DFT results

r²SCAN run on AgAuZr4 (space group P4/mmm) finished: E_f = -0.28 eV per atom
HSE run on Cu2Sb-type manganese aluminum germanide finished: net magnetic moment μ = 1.19 μB/atom [expt.: net moment = 0.567 μB/atom (extrapolated to 0 K, by magnetisation measurements, on a single crystal)]
rev-vdW-DF2 run on ZnCoMn2 (space group P4mm), +0.75% biaxial strain in the (100) plane finished: net magnetic moment μ = 1.64 μB/atom
r²SCAN run on Pd2PtAu (space group P4/mmm) finished: electronic density of states near the Fermi level (within about 0.2 eV) = 1.485 states/eV per atom, average v_F = 2.685 10⁵ m/s
GGA-PBEsol run on AlCoTi (space group I4mm) finished: Debye temperature from elastic constants = 515.0 K
vdW-DF-C09 run on AlZn2BaGe (space group Imm2) (remark: doubtful: it includes the strain energy of another functional's geometry) finished: E_f = -0.39 eV per atom
PET-OMat-S (machine-learned potential) run on TaLaMg2Se6 (space group R-3) finished: average volume per atom = 26.4 Å³ per atom
GGA-PBEsol run on ordered Ga0.4Al0.6N (space group R3m) finished: Δn (n_e − n_o) = -0.008
PBE0 run on ScAlN2 (space group R3m) finished: calculated direct band gap = 5.090 eV
HSE run on AuInS2 (space group R-3m) finished: calculated bandgap energy = 1.84 eV
SOGGA run on InTlSe (space group P21/m) finished: average volume per atom = 29.2 Å³ per atom
LDA run on ordered In0.875Al0.125As (space group F-43m) finished: average volume per atom = 26.8 Å³ per atom
r²SCAN+SOC run on Ga4Ag2Ca (space group I4/mmm) finished: E_f = -0.14 eV per atom
HSE run on ordered InP0.2As0.2Sb0.6 (space group R3m) finished: E_f = -0.23 eV per atom
GGA-PBEsol run on EuPdZnAl2 (space group Fmm2) finished: net magnetic moment μ = 1.37 μB/atom
HSE03 run on Ru3W (space group Pm-3m) (remark: without LO-TO splitting) finished: ω_max(Γ) = 189 cm-1
PET-OMAD-S (machine-learned potential) run on Ga5In2N7 (space group I-4m2) (remark: without LO-TO splitting) finished: ω_max(Γ) = 651 cm-1
SevenNet-l3i5+D3(BJ) (machine-learned potential) run on Ge4SF6 (space group R3) finished: average volume per atom = 18.0 Å³ per atom
Stillinger-Weber (force field) run on ordered Cd0.2Hg0.2Zn0.6Se (space group R3m) finished: K_0 = 61 GPa
GGA-PBEsol run on SnHgPbMgTe4 (space group P2/m) finished: K_0 = 49 GPa
r²SCAN+D3(BJ) run on BiLi2CsBr6 (space group R-3) finished: calculated bandgap energy = 3.81 eV
r²SCAN run on CsKLi4AsP (space group Pmm2) finished: average volume per atom = 24.6 Å³ per atom
GGA-PBEsol run on Ta2BP (space group P63/mmc) finished: lowest optical-branch frequency at the BZ center (negative for an imaginary mode) = 102.2 cm-1, phonon contribution to the basal-plane electrical resistivity at 300 K = 21.74 μΩ cm, c-axis ρ_e-ph at 300 K = 13.59 μΩ cm, electron-phonon coupling parameter = 0.198, electronic mean free path at T = 300 K = 15.49 nm
r²SCAN run on VSrO2 (space group R-3m), on the lattice of CaVO2 finished: lowest optical-branch frequency at the BZ center (negative for an imaginary mode) = 193.6 cm-1